DFT results

PET-OMAD-S (machine-learned potential) predicts that Ir11Ni (space group P-6m2) (at 2 GPa) (remark: without LO-TO splitting) has a highest optical phonon frequency at Γ of 264 1/cm. GGA-PBEsol predicts that HgSO4 (space group F-43m) (remark: without LO-TO splitting) has a highest optical phonon frequency at Γ of 1103 1/cm. GGA-PBE predicts that an atomically thin sheet of GaHO2 (on the lattice of AuHO2) (remark: without LO-TO splitting) has a highest optical phonon frequency at Γ of 1789 1/cm. GGA-PBE gives ordered W0.5Mo0.5 (space group Cmme) (+1% biaxial strain in the (010) plane) (remark: without LO-TO splitting) a highest optical phonon frequency at Γ of 240 1/cm. Experimentally, Bi2Se3 (R-3m) has a highest zone-centre phonon of 178 cm⁻¹ (at 4 K, by Raman scattering, on a single crystal). PBE+D3 predicts that rhombohedral Bi2Se3 (at 1.5 GPa) (remark: without LO-TO splitting) has a highest optical phonon frequency at Γ of 184 1/cm. In experiments on unstrained AlAs (zinc blende, F-43m), the highest zone-centre phonon is 363 cm⁻¹ (Raman). GGA-PBE gives zinc-blende AlAs (space group F-43m) (-2% biaxial strain in the (001) plane) (remark: without LO-TO splitting) a highest optical phonon frequency at Γ of 357 1/cm. PBE+D3(BJ) gives ordered H2Mg0.5Zn0.5O2 (space group C2/m) (-0.75% uniaxial strain along [010]) (remark: without LO-TO splitting) a highest optical phonon frequency at Γ of 3709 1/cm. MACE-MPA-0 (machine-learned potential) predicts that Al3Ti3C4 (space group P3m1) (remark: without LO-TO splitting) has a highest optical phonon frequency at Γ of 576 1/cm. GGA-PBEsol gives ordered Hf0.75Ti0.25O2 (space group Cmmm) (remark: without LO-TO splitting) a highest optical phonon frequency at Γ of 702 1/cm. PET-OMat-S (machine-learned potential) gives ScAlPAs (space group Cc) (remark: without LO-TO splitting) a highest optical phonon frequency at Γ of 379 1/cm. SevenNet-l3i5+D3(BJ) (machine-learned potential) gives HfSnSSe3 (space group P3m1) (remark: without LO-TO splitting) a highest optical phonon frequency at Γ of 306 1/cm. In experiments on unstrained Se (trigonal, P3121), the highest zone-centre phonon is 237 cm⁻¹ (A1 mode, Raman scattering). r²SCAN+D3(BJ) predicts that trigonal Se (space group P3121) (+1% biaxial strain in the (0001) plane) (remark: without LO-TO splitting) has a highest optical phonon frequency at Γ of 238 1/cm. PET-OMat-S (machine-learned potential) predicts that TaNbW2 (space group C2/m) (remark: without LO-TO splitting) has a highest optical phonon frequency at Γ of 233 1/cm. As measured, AsI3 (R-3) has a highest zone-centre phonon of 216 cm⁻¹ (solid-state vibrational spectra). LDA gives AsI3 (space group R-3) (remark: without LO-TO splitting) a highest optical phonon frequency at Γ of 205 1/cm. In the lab, unstrained Te (P3221) shows a highest zone-centre phonon of 141 cm⁻¹ (Raman at room temperature). PBEsol+D4 predicts that Te-I (-1.5% uniaxial strain along [1-100]) (remark: without LO-TO splitting) has a highest optical phonon frequency at Γ of 126 1/cm. PET-OMat-S (machine-learned potential) predicts that ordered In1.5Ga1.5N2Sb (space group P3m1) (remark: without LO-TO splitting) has a highest optical phonon frequency at Γ of 618 1/cm. MACE-MPA-0 (machine-learned potential) predicts that Ti3NbCo8 (space group R3m) (remark: without LO-TO splitting) has a highest optical phonon frequency at Γ of 363 1/cm. SevenNet-l3i5 (machine-learned potential) gives SnZnTe2 (space group R-3m) (remark: without LO-TO splitting) a highest optical phonon frequency at Γ of 111 1/cm. LDA predicts that In2GaAs2Sb (space group Imm2) (remark: without LO-TO splitting) has a highest optical phonon frequency at Γ of 253 1/cm. GGA-PBEsol gives Hg4Se3Te (space group Pmm2) (remark: without LO-TO splitting) a highest optical phonon frequency at Γ of 168 1/cm. PBE+D3(BJ) predicts that MoSeTe (space group R3m) (+4.5% shear strain between [1-100] and [11-20]) (remark: without LO-TO splitting) has a highest optical phonon frequency at Γ of 316 1/cm. GGA-PBEsol gives ordered CdSe0.75Te0.25 (space group P3m1) (-1.5% uniaxial strain along [0001]) (remark: without LO-TO splitting) a highest optical phonon frequency at Γ of 194 1/cm. GGA-PBEsol gives ordered Sn0.25Ge0.5Si0.25O2 (space group P2/m) (+1% biaxial strain in the (001) plane) (remark: without LO-TO splitting) a highest optical phonon frequency at Γ of 836 1/cm. r²SCAN+D3(BJ)-ATM gives LaYAl2O6 (space group P4/mmm) (remark: without LO-TO splitting) a highest optical phonon frequency at Γ of 811 1/cm.